First-principles data

Within LDA, B2 LuAu in Pm-3m (-3% biaxial strain in the (111) plane) is found to have a density of states within about 0.2 eV of the Fermi energy of 0.493 states/eV per atom and an avg. Fermi velocity v_F of 6.901 10⁵ m/s. PtO2 in No. 225 was studied in SevenNet-l3i5 (machine-learned potential), where its formation energy equals -0.1 eV/atom. Measurements on PtO2 (phase not stated) find a formation enthalpy of -134 kJ/mol (298 K). MnFe2PtB2 in Cmm2 was studied in PBEsol, where its mean atomic volume equals 10 Å³ per atom. Within r²SCAN, GaAlN2 in P3m1 (remark: without LO-TO splitting) is found to have a top zone-centre optical mode of 720 cm-1. Within PET-OMAD-S (machine-learned potential), Al2AsSb in No. 156 (+2% biaxial strain in the (0001) plane) is found to have a mean atomic volume of 27 Å³ per atom. Within PBEsol, TaAs in No. 109 (+3% biaxial strain in the (110) plane) is found to have a mean atomic volume of 18 Å³ per atom. Within r²SCAN, Ga5YN6 in No. 164 is found to have a crystal density of 7.023 g cm⁻³, a nearest-neighbor distance averaged over all atoms of 2.159 Å, an a of 3.086 Å, a lattice parameter c of 14.95 Å and a mean distance between the gallium site and the 6 closest atoms of 2.149 Å. cubic BAs in F-43m was studied in GW (G₀W₀@PBE), where its calculated minimum direct band gap equals 4.115 eV. Experimentally, it has a smallest direct gap of 4.12 eV (zinc blende, 300 K, spectroscopic ellipsometry). Within PBE, InP in P-6m2 is found to have a longitudinal wave speed c_L in a polycrystal of 4.092 km/s, a transverse sound velocity v_t of the polycrystalline aggregate of 1.974 km/s and a Debye temperature derived from elastic moduli of 235.4 K. Experimentally, InP (F-43m) has a longitudinal speed of sound of 5.13 km/s and a transverse speed of sound of 3.1 km/s. Experimentally, InP (zincblende, F-43m) has a Debye temperature of 424 K (200 K, calorimetric). SiSn in No. 164 was studied in MS2, where its avg. Fermi velocity v_F equals 4.757 10⁵ m/s. Within PBEsol, BaSrHf2O6 in I-42m is found to have an average electron effective mass of 0.63 m_0. Sn4Ge2SeTe5 in P3m1 (+3% biaxial strain in the (0001) plane) was studied in PBE, where its reciprocal of the direction-averaged inverse hole effective mass equals 0.130 m_0, its total energy per atom referenced to zero strain equals 10.97 meV per atom and its mean in-plane stress (negative in compression) equals 1.918 GPa. Zn2SSe in No. 156 (+4.5% uniaxial strain along [11-20]) was studied in HSE03, where its calculated electronic band gap equals 2.2 eV. wurtzite CdS in No. 186 (at 3 GPa) was studied in rev-vdW-DF2, where its calculated electronic band gap equals 1.0 eV. Experiment gives CdS (wurtzite, P63mc) at ambient pressure a band gap of 2.45 eV (direct). HfTi3 in Imm2 (+2.4% uniaxial strain along [100], other dimensions held) was studied in r²SCAN, where its density of states within about 0.2 eV of the Fermi energy equals 0.935 states/eV per atom and its avg. Fermi velocity v_F equals 3.001 10⁵ m/s. TaVO5 in P2/m (at 5 GPa) was studied in HSE06, where its calculated minimum direct band gap equals 2.276 eV. Within SCAN, CuCsCl3 in No. 20 (+1% biaxial strain in the (001) plane) (remark: doubtful) is found to have an average electron effective mass of 4.43 m_0. clausthalite (PbSe) was studied in PBE, where its calculated electronic band gap equals 0.4 eV. In experiments on PbSe (Fm-3m), the band gap is 0.26 eV (rocksalt, direct). Hg3SSe2 in No. 119 (on the lattice of Cd3SSe2) was studied in PBEsol, where its nearest-neighbor distance averaged over all atoms equals 2.585 Å and its mean distance between the mercury site and the 4 closest atoms equals 2.600 Å. Within PBEsol, GaInNi4Mn2 in No. 166 is found to have a mean atomic volume of 12 Å³ per atom. WNbSe3Te in No. 156 was studied in optB88-vdW, where its density of states within about 0.2 eV of the Fermi energy equals 0.679 states/eV per atom. BiCoO2S in Pmm2 (at 1.5 GPa) was studied in rev-vdW-DF2, where its a equals 3.545 Å, its lattice parameter b equals 4.226 Å, its lattice parameter c equals 4.863 Å, its crystal density equals 7.566 g cm⁻³, its nearest-neighbor distance averaged over all atoms equals 2.049 Å and its distance from bismuth to the closest atom in its first coordination shell equals 2.510 Å. Within r²SCAN, MoCr3As4 in No. 10 is found to have a density of states within about 0.2 eV of the Fermi energy of 0.518 states/eV per atom, a spin polarisation in the vicinity of the Fermi level of 27.34 % and a largest atomic spin magnetic moment of 2.834 μB. Ni3Li3TeO8 in No. 166 was studied in PBEsol, where its a equals 5.913 Å, its lattice parameter c equals 14.55 Å, its crystal density equals 5.118 g cm⁻³, its nearest-neighbor distance averaged over all atoms equals 1.986 Å, its distance from nickel to the closest atom in its first coordination shell equals 1.963 Å and its maximum first-shell bond length around nickel equals 2.078 Å.